| Compound | Symmetry | Theory | Remark | Volume [Å³ per atom] | observed |
|---|---|---|---|---|---|
| rock-salt BaO | Fm-3m | TM | - | 21.1 | - |
| YSc2Ti3Pt3 | Amm2 | PBEsol | - | 18.7 | - |
| Co3CuAl4 | P4/mmm | r2SCAN+rVV10 | - | 11.6 | - |
| Ta3Nb2VC6 | C2/m | PBEsol | - | 10.7 | - |
| La3Au3Al5Ga | Cm | PET-OMat-S (machine-learned potential) | - | 22.6 | - |
| V6AsP | Pm-3 | PBEsol | - | 12.4 | - |
| Mn3Fe6Co2Ni4 | P-1 | r2SCAN | doubtful | 11.9 | - |
| TiMnPdCd | Pmmm | PET-OMat-S (machine-learned potential) | - | 15.8 | - |
| PdCu4 | C2/m | r2SCAN | - | 12.2 | PdCu4 (P42/m): volume = 12.44 Å³/atom (diffraction) |
| Hf | Im-3m | LAK | - | 23.5 | Hf (P63/mmc): volume = 22.38 Å³/atom (diffraction) |
| Rb2NaAs | P6_3/mmc | HSE06 | - | 36.4 | - |
| Sr3Zn3Si2Ge | R32 | HSE06 | - | 24.6 | - |
| Ca5S4Se | C2/m | HSE06 | - | 23.8 | - |
| Ti2Pd2Ag | P4/mbm | r2SCAN+D3(BJ)-ATM | - | 16.2 | - |
| LaRuPdSi2 | I-4m2 | PBEsol | - | 17.4 | - |
| YZnAl | P-62m | r2SCAN | - | 20.1 | - |
| LiIn2BiS2 | I-4m2 | PET-OMAD-S (machine-learned potential) | - | 26.8 | - |
| VIr2Zn | P4/mmm | PBEsol | - | 13.5 | - |
| SrCuO4 | P-1 | SevenNet-0 (machine-learned potential) | - | 13.7 | - |
| FeCo2Ni2 | R3m | MACE-MPA-0 (machine-learned potential) | - | 11.2 | - |
| Hf3VCo4Si4 | Pm | r2SCAN | - | 13.6 | - |
| HfZr3Co4Ni4Zn4 | P-43m | r2SCAN | - | 13.6 | - |
| RhPtO2 | R-3m | MACE-MPA-0 (machine-learned potential) | - | 12.4 | - |
| In3Sn | Pm-3m | r2SCAN | - | 26.6 | - |
| HfSHBr | R3m | PET-OMat-S+D3(BJ) (machine-learned potential) | - | 17.2 | - |
| NbWS3Se | P2_1/m | rVV10 | - | 20.1 | - |
| Y6In2N | Fm-3m | r2SCAN | - | 25.5 | - |
| HfZrSnSe6 | R3 | r2SCAN+rVV10 | - | 26.0 | - |
| K4Li2AlGaP4 | I222 | PBEsol | - | 22.6 | - |
| CoAg3Cu2 | C2/m | r2SCAN | - | 14.6 | - |
| InGa3Al6As6Sb4 | C2 | PBEsol | - | 25.8 | - |
| orthorhombic TmMnO3 | - | PBEsol | - | 10.5 | - |